DFT results

Task: estimate the DFT-PBE result for the (11-20) facet of WC-type VN (6.9-Å-thick slab).
Answer: vacuum work function 4.09 eV
In the lab, VN (Fm-3m) shows a work function of 3.56 eV.

Q: What does DFT-PBE give for the neutral silicon self-interstitial in monoclinic HfSi3O8 (space group C2, #5) (24-atom supercell, elemental reference states) (remark: doubtful: it includes the strain energy of another functional's geometry)?
A: The formation energy is 3.05 eV.

Task: estimate the PBEsol+D3 result for the (010) facet of orthorhombic LiC (space group Immm, #71) (7.2-Å-thick slab) (remark: doubtful: it includes the strain energy of another functional's geometry).
Answer: specific surface energy 1.18 J m-2

Q: What does DFT-PBEsol give for a neutral titanium vacancy in tetragonal Ta3TiC4 (space group P4/mmm, #123) (32-atom supercell, elemental reference states)?
A: The formation energy is 6.03 eV.

Q: What does DFT-PBEsol give for the (100) facet of orthorhombic PtNiGeSi (space group Pmn2_1, #31) (7.0-Å-thick slab)?
A: The vacuum work function is 4.84 eV.

Task: estimate the DFT-PBE result for orthorhombic WVO4 (space group Cmmm, #65).
Answer: D(E) averaged from about 0.2 eV below to about 0.2 eV above E_F 0.454 states/eV per atom, spin polarization ratio near the Fermi energy 57.00 % and largest atomic spin magnetic moment 1.348 μB

Task: estimate the AM05 result for a nitrogen atom occupying an oxygen lattice site (site 2 of 6) in orthorhombic Hf3ZrO8 (space group Pmm2, #25) (12.5% N-doped) (remark: doubtful: the moment doesn't fit the electron count, so bands are partly filled on this k-mesh).
Answer: net spin magnetisation per cell 0.624 μB and largest atomic spin magnetic moment 0.316 μB

Q: What does DFT (r2SCAN) give for orthorhombic GaBNP (space group Pmn2_1, #31)?
A: The theoretical density is 4.449 g/cm³, the mean nearest-neighbour distance is 1.772 angstrom, the lattice parameter a is 3.196 angstrom, the b-axis length is 5.545 angstrom, the c-axis length is 5.288 angstrom and the average B nearest-neighbor distance is 1.566 angstrom.

Q: What does DFT (LDA) give for tetragonal PbTiO3 (space group P4mm)?
A: The calculated widest gap in the density of states around E_F is 1.650 eV and the calculated electronic gap between occupied and empty levels is 1.650 eV.

Task: estimate the DFT (r2SCAN) result for NaLiTa2O6 (space group R3).
Answer: mean high-frequency relative permittivity 3.680, isotropically averaged refractive index n(λ → ∞) 1.918 and optical anisotropy Δn (n_e − n_o) -0.322

Task: estimate the DFT-PBE result for monoclinic TaNbCN (space group Cm, #8).
Answer: mean atomic volume 11.2 Å3/atom

Task: estimate the PBE+D3(BJ) result for a free-standing 2D crystal of trigonal ZrAsBr (space group P3m1, #156) (N = 2 layers).
Answer: mean nearest-neighbour distance 2.690 angstrom, thickness between the outermost atoms 9.531 angstrom and average interlayer spacing 6.245 angstrom

Task: estimate the HSE06@PBE result for a sheet of β-GaS (space group P63/mmc) (2 layers).
Answer: calculated VBM–CBM gap 2.82 eV
Experiment gives GaS (hexagonal layered, P63/mmc) an optical gap of 3.02 eV (few layers, film, 2 layers, UV-visible absorption spectroscopy).

Q: What does RPBE give for a copper atom occupying a magnesium lattice site in geikielite (MgTiO3) (substitution level 1/8)?
A: The calculated widest gap in the density of states around E_F is 2.145 eV and the calculated electronic gap between occupied and empty levels is 0.000 eV.
In experiments on undoped MgTiO3 (R-3), the band gap is 3.7 eV (298 K).

Q: What does r²SCAN+D3(BJ) give for rhombohedral NaTiO2 (space group R3m, #160)?
A: The D(E) averaged from about 0.4 eV below to about 0.4 eV above E_F is 0.482 states/eV per atom.

Task: estimate the PBE+D3(BJ) result for a free-standing 2D crystal of monoclinic ZrSnS2Se2 (space group Cm, #8) (1-layer-thick film).
Answer: vacuum work function 6.00 eV

Q: What does DFT-PBE give for a neutral phosphorus vacancy (site 1 of 3) in monoclinic Ga5AlP3As3 (space group Pm, #6) (24-atom supercell) (remark: doubtful: the moment doesn't fit the electron count, so bands are partly filled on this k-mesh)?
A: The net spin magnetisation per cell is 0.755 μB and the largest atomic spin magnetic moment is 0.092 μB.

Q: What does PET-MAD-S 1.6 (machine-learned potential) give for the (010) facet of orthorhombic VW3 (space group Cmmm, #65) (11.1-Å-thick slab)?
A: The specific surface energy is 3.42 J m-2.

Q: What does DFT-PBE give for the (110) surface of HfTiGe2Si2 (space group F222) (10.9 Å film)?
A: The specific surface energy is 1.84 J m-2.

Task: estimate the DFT (LDA) result for the (100) facet of orthorhombic TiGeSi (space group Fdd2, #43) (3.7-Å-thick slab).
Answer: vacuum work function 4.07 eV

Q: What does HSEsol give for the (11-20) facet of trigonal Cd2HgSeTe2 (space group P3m1, #156) (6.8-Å-thick slab)?
A: The calculated minimum vertical band gap is 1.895 eV.

Q: What does DFT-PBE give for Sr2NCl (space group R-3m)?
A: The calculated widest gap in the density of states around E_F is 1.922 eV and the calculated electronic gap between occupied and empty levels is 1.922 eV.

Q: What does DFT-PBE give for tetragonal TiTaC2 (space group P4/mmm, #123)?
A: The D(E) averaged from about 0.2 eV below to about 0.2 eV above E_F is 0.300 states/eV per atom and the ⟨v_F⟩ is 6.748 10⁵ m/s.

Q: What does DFT (r2SCAN) give for the (110) facet of zinc blende GaN (6.4-Å-thick slab)?
A: The ionization potential (IP) is 6.01 eV.
In experiments on GaN (P63mc), the ionisation energy is 7.5 eV (p-type; sum of electron affinity and band gap).

Task: estimate the revPBE result for the (10-10) facet of delta′-NbN (10.3-Å-thick slab) (remark: doubtful: it includes the strain energy of another functional's geometry).
Answer: specific surface energy 2.02 J m-2

Q: What does DFT-PBE give for a strontium atom occupying a potassium lattice site in rhombohedral K2CaC2O6 (space group R-3m, #166) (substitution level 1/8)?
A: The lattice parameter a is 5.434 angstrom, the c-axis length is 18.89 angstrom, the mean distance between the dopant and its 12 nearest neighbours is 2.832 angstrom and the relative change in mean atomic volume is 1.884 %.

Task: estimate the r²SCAN+D3(BJ) result for a free-standing 2D crystal of rhombohedral BiSbSe3 (space group R3m, #160) (N = 2 layers) (remark: doubtful).
Answer: electron affinity 4.91 eV

Task: estimate the DFT-PBEsol result for zinc blende SiGe (space group F-43m, #216).
Answer: longitudinal acoustic velocity (polycrystalline average) 6.341 km s⁻¹, transverse wave speed c_T in a polycrystalline solid 3.800 km s⁻¹ and Debye temperature Θ_D from the average sound velocity 450.5 K

Q: What does HSE06@PBE give for the (11-20) facet of alpha-LiGaO2 (4.4-Å-thick slab)?
A: The ionization potential (IP) is 6.81 eV.

Task: estimate the DFT-PBE result for the (001) facet of tetragonal Li4NF (space group I4_1/a, #88) (7.4-Å-thick slab).
Answer: calculated VBM–CBM gap 0.90 eV

Q: What does DFT-PBEsol give for rhombohedral MgIn (space group R-3m, #166)?
A: The single-crystal elastic constant C33 is 74.99 GPa, the single-crystal elastic constant C44 is 27.53 GPa, the ν (Hill average) is 0.315, the longitudinal acoustic velocity (polycrystalline average) is 3.772 km s⁻¹, the transverse wave speed c_T in a polycrystalline solid is 1.959 km s⁻¹ and the Debye temperature Θ_D from the average sound velocity is 229.7 K.

Q: What does DFT-PBE give for tetragonal LaTaO4 (space group I-4m2, #119)?
A: The calculated minimum vertical band gap is 3.045 eV.